Calculated properties

compound  symmetry  case  functional  remark  result  measured
monoclinic BiSb3Te6  Cm, monoclinic  nanosheet, layer count 3  PBEsol+D3(BJ)  -  computed E_gap 0.27 eV  bulk BiSb3Te6 (alloy, R-3m): band gap = 0.17 eV (FTIR absorption edge)
monoclinic WTaS2Te2  Cm, monoclinic  -  rev-vdW-DF2  -  volume 22.0 Å³ per atom  -
hexagonal Sn3Pt2 (0001)  P63/mmc, hexagonal  19.5 Å thick  GGA-PBEsol  -  WF 4.00 eV  -
trigonal Cd3SSe2  P-3m1, trigonal  -  r²SCAN  doubtful: the average over energy may be far from the value at the Fermi level itself, and can even change the other way  electronic DOS in a window of about ±0.4 eV centered on the Fermi energy 0.175 states/eV per atom  -